DFT results

We ran GGA-PBE on BaTe in Fm-3m, no. 225 (on the lattice of EuTe) and found that its bulk elastic modulus is 76 GPa. As measured, unstrained BaTe (6-coordinated) has a bulk modulus of 29.4 GPa.

We ran PET-OMAD-S (machine-learned potential) on RbZn4As3 in P4/mmm and found that its bulk elastic modulus is 36 GPa.

When Al3Co3TaTi in P-4m2, no. 115 is calculated with EAM (force field), the bulk elastic modulus is 145 GPa.

When O3Y2 in P-4m2, no. 115 is calculated with PET-OMat-S (machine-learned potential), the bulk elastic modulus is 109 GPa. Experimentally, O3Y2 (Ia-3) has a bulk modulus of 145 GPa.

We ran PET-OMAD-S (machine-learned potential) on Ag3Au in Pm-3m, no. 221 (on the lattice of AuZn3) and found that its bulk elastic modulus is 251 GPa.

We ran PBE+D3(BJ) on In2SSe in P-6m2, no. 187 and found that its bulk elastic modulus is 30 GPa.

We ran MACE-MPA-0 (machine-learned potential) on O2SVZn in P4/mmm, no. 123 and found that its bulk elastic modulus is 106 GPa.

When CrN in I4/mmm, no. 139 is calculated with GGA-PBEsol, the bulk elastic modulus is 276 GPa. As measured, CrN (Pnma) has a bulk modulus of 262 GPa (powder, 295 K, synchrotron XRD in a diamond-anvil cell).

We ran GGA-PBE on ZnSiO3 in C2/m and found that its bulk elastic modulus is 165 GPa. In the lab, ZnSiO3 (ilmenite) shows a bulk modulus of 216 GPa (K' assumed 4, static compression XRD).

We ran PET-OMat-S (machine-learned potential) on Co2V in P-3m1, no. 164 and found that its bulk elastic modulus is 178 GPa.

When GaIn2O6Sc in P-6m2, no. 187 is calculated with GGA-PBEsol, the bulk elastic modulus is 175 GPa.

We ran PET-OMat-S (machine-learned potential) on Ge3Ni8Si5 in Cm, no. 8 and found that its bulk elastic modulus is 152 GPa.

When CoFePtNi9 in P4mm is calculated with MACE-MPA-0 (machine-learned potential), the bulk elastic modulus is 217 GPa.

We ran MACE-MPA-0 (machine-learned potential) on V2MnSi in Fm-3m and found that its bulk elastic modulus is 177 GPa.

When HfS2 in Pa-3 is calculated with DFT-LDA, the bulk elastic modulus is 126 GPa. As measured, HfS2 (P-3m1) has a bulk modulus of 31.9 GPa.

When LaO6Sc2Y in P-3m1, no. 164 is calculated with MACE-MPA-0 (machine-learned potential), the bulk elastic modulus is 142 GPa.

We ran MACE-MPA-0 (machine-learned potential) on Co2Nb3Ni2Si5 in Pmm2, no. 25 and found that its bulk elastic modulus is 164 GPa.

When W3MoN4 in P3m1 is calculated with PET-OMat-S (machine-learned potential), the bulk elastic modulus is 288 GPa.

We ran PET-OMAD-S (machine-learned potential) on Al2AsP in Pmn21, no. 31 and found that its bulk elastic modulus is 75 GPa.

We ran GGA-PBE on SnSe2 in I-42d and found that its bulk elastic modulus is 10 GPa.

We ran SevenNet-l3i5 (machine-learned potential) on CrTa2TiW2 in C2/m, no. 12 and found that its bulk elastic modulus is 225 GPa.

We ran GGA-PBE on wurtzite BP in P63mc and found that its bulk elastic modulus is 161 GPa. When BP (F-43m) is measured, the bulk modulus is 173 GPa.

We ran PET-MAD-S 1.6 (machine-learned potential) on AlGa4InSb6 in P3m1, no. 156 and found that its bulk elastic modulus is 48 GPa.

When InN2Y in R-3m, no. 166 is calculated with PET-OMat-S (machine-learned potential), the bulk elastic modulus is 152 GPa.

We ran MACE-MPA-0 (machine-learned potential) on In2GaAlO6 in R3 and found that its bulk elastic modulus is 180 GPa.

We ran PET-OMAD-S (machine-learned potential) on CsCl-type AlCo and found that its bulk elastic modulus is 180 GPa. In the lab, it shows a bulk modulus of 162 GPa.

We ran GGA-PBEsol on half-Heusler HfNiSn in F-43m and found that its bulk elastic modulus is 141 GPa.

When As4Cr3Ni in P-3m1, no. 164 is calculated with SevenNet-l3i5 (machine-learned potential), the bulk elastic modulus is 108 GPa.

We ran PET-OMat-S+D3(BJ) (machine-learned potential) on Ge5HfN8 in R-3m, no. 166 and found that its bulk elastic modulus is 206 GPa.

We ran MACE-MPA-0 (machine-learned potential) on ZnCdSn2O6 in R3 and found that its bulk elastic modulus is 129 GPa.

We ran PET-OMAD-S (machine-learned potential) on CdGa2Sb4Sn in Cm, no. 8 and found that its bulk elastic modulus is 42 GPa.

When La2LuO6Sc in P-6m2, no. 187 is calculated with GGA-PBEsol, the bulk elastic modulus is 144 GPa.